Formula & Space group & Case & experiment & Theory & Remark & Result \\
\hline
Zn4Se2STe & I-42m & - & - & Stillinger-Weber (force field) & - & θD from the mean sound velocity 297.4 K \\
MgCd2Hg2Se5 (magnesium cadmium mercury selenide) & I-4m2, tetragonal & - & - & r2SCAN & - & lowest zone-center optical phonon frequency (negative if imaginary) 16.23 1/cm \\
Au3Ag2 & C2/m & -1.2% biaxial strain in the (001) plane & - & PBEsol & - & lowest zone-center optical phonon frequency (negative if imaginary) 60.77 1/cm \\
K2HfCl2I4 & C2/m & +2.4% uniaxial strain along [001] & - & LDA & - & calculated direct band gap 2.110 eV \\
In3CrNi2O6 & C2/m & - & - & r2SCAN & - & magnetization M 0.4 Bohr magnetons per atom \\
CsAgS (cesium silver sulfide) & P63/mmc, hexagonal & - & - & HSE06 & - & calculated energy gap 1.5 eV \\
Na2MgCdAs2 (sodium magnesium cadmium arsenide) & P-4m2, tetragonal & - & - & BEEF-vdW & doubtful: the gap is so narrow that the bands may be inverted & CBM effective mass 0.04 m_0 \\
LaIrAs & I41md & - & - & PBEsol & - & lowest zone-center optical phonon frequency (negative if imaginary) 61.65 1/cm \\
Sb2STeSe & P2/m, monoclinic & - & - & LDA & doubtful: it includes the strain energy of another functional's geometry & formation energy from the elements -0.2 eV per atom \\
CsYSe2 & R3m & - & - & DSH & - & calculated energy gap 3.4 eV \\
SrLa2ZnO5 (strontium lanthanum zinc oxide) & I4/mcm, tetragonal & - & - & PBEsol & - & C33 190.3 GPa; C44 39.87 GPa; maximum zone-centre vibrational frequency of the computational cell 639.5 1/cm; Poisson's ratio (Hill) 0.311; longitudinal sound velocity vl (polycrystalline) 5.233 km s⁻¹; polycrystalline transverse sound velocity 2.743 km s⁻¹ \\
Ba2TiMnSe6 & P-3m1 & - & - & PBEsol & not the ground state & V/N 24 Å^3/atom \\
PbGe2SSeTe & I4mm, tetragonal & - & - & HSE06 & - & calculated energy gap 0.8 eV \\
Cu2GaBS4 & I-4 & +4.5% uniaxial strain along [100] & - & rev-vdW-DF2 & - & E_strained − E_unstrained 8.262 meV atom⁻¹; uniaxial stress σ (positive in tension) 3.705 GPa \\
Cd4Zn2S3Se3 & P3m1 & - & - & Stillinger-Weber (force field) & - & C44 33.67 GPa; Poisson's ratio (Hill) 0.263; longitudinal sound velocity vl (polycrystalline) 4.699 km s⁻¹; polycrystalline transverse sound velocity 2.666 km s⁻¹; θD from the mean sound velocity 303.8 K \\
C54 titanium disilicide & - & [100] axis strained uniaxially by -2.4% & - & HSEsol & without LO-TO splitting & highest-frequency Γ mode without LO–TO splitting 457 1/cm \\
RuMoSi4C6 & P3m1, trigonal & - & - & OFR2 & - & density of states within about 0.4 eV of the Fermi energy 0.290 states/eV per atom \\
K6Cd3O (potassium cadmium oxide) & C2/m, monoclinic & - & - & MACE-MPA-0 (machine-learned potential) & - & lowest zone-center optical phonon frequency (negative if imaginary) 21.54 1/cm \\
K2TaNbO6 (potassium tantalum niobium oxide) & R3, rhombohedral & - & - & PBEsol & - & maximum zone-centre vibrational frequency of the computational cell 773.6 1/cm; mixing enthalpy with respect to R-3 KNbO3 and R-3 KTaO3 0.991 meV atom⁻¹ \\
half-Heusler TaIrGe & - & (110) in-plane biaxial strain of +1.6% & unstrained TaIrGe (cubic half-Heusler (LiAlSi-type), F-43m): band gap 1.64 eV (ceramic, 300 K, UV-vis diffuse reflectance) & mTASK & - & calculated energy gap 1.4 eV \\
PdGeS4 & P2/m, monoclinic & P = 4 GPa & - & vdW-DF-C09 & - & lowest zone-center optical phonon frequency (negative if imaginary) 119.1 1/cm \\
NaLaSn2O6 (sodium lanthanum tin oxide) & R3, rhombohedral & cell parameters taken from NaLaTi2O6 & - & HSE12s & - & lowest zone-center optical phonon frequency (negative if imaginary) 19.65 1/cm \\
Ga4AlP4Sb & Imm2, orthorhombic & (001) in-plane biaxial strain of -3% & - & PBEsol & - & E_strained − E_unstrained 16.12 meV atom⁻¹; half-trace of the in-plane stress tensor (compression negative) -4.127 GPa \\
CsAuSe & Cmcm & - & - & PBEsol & - & calculated energy gap 1.6 eV \\
CuPb2As3 (copper lead arsenide) & Cc, monoclinic & +3% biaxial strain parallel to (010), zero out-of-plane strain & - & r2SCAN & - & lowest zone-center optical phonon frequency (negative if imaginary) 39.15 1/cm \\
SrCaSn2S4 (strontium calcium tin sulfide) & P2/m, monoclinic & - & - & vdW-DF2 & - & formation energy from the elements -1.5 eV per atom \\
Cs2CrF5 & P4/mmm & - & - & MACE-MPA-0+D3(BJ) (machine-learned potential) & - & θD from the mean sound velocity 196.4 K \\
intermetallic SnAuAgIn & I-4m2, tetragonal & - & - & HSE06 & - & calculated energy gap 0.0 eV \\
tricalcium tungstate & P21/c, monoclinic & +2.4% biaxial strain parallel to (100), zero out-of-plane strain & - & r2SCAN & - & E_strained − E_unstrained 13.66 meV atom⁻¹; half-trace of the in-plane stress tensor (compression negative) 6.689 GPa \\
tungstic oxide & Pbcm, orthorhombic & - & WO3 (monoclinic, P21/c): band gap 2.61 eV (powder, UV-vis diffuse reflectance) & r2SCAN & doubtful: two programs disagree under PBEsol & calculated energy gap 1.7 eV \\
Na3Ba3P2Sb & P-62m, hexagonal & - & - & r²SCAN+D3(BJ) & - & formation energy from the elements -1.0 eV per atom \\
intermetallic TiTaW2 & F-43m, cubic & - & - & LDA & - & density of states within about 0.2 eV of the Fermi energy 1.117 states/eV per atom; average electron speed at the Fermi level 5.341 10⁵ m/s \\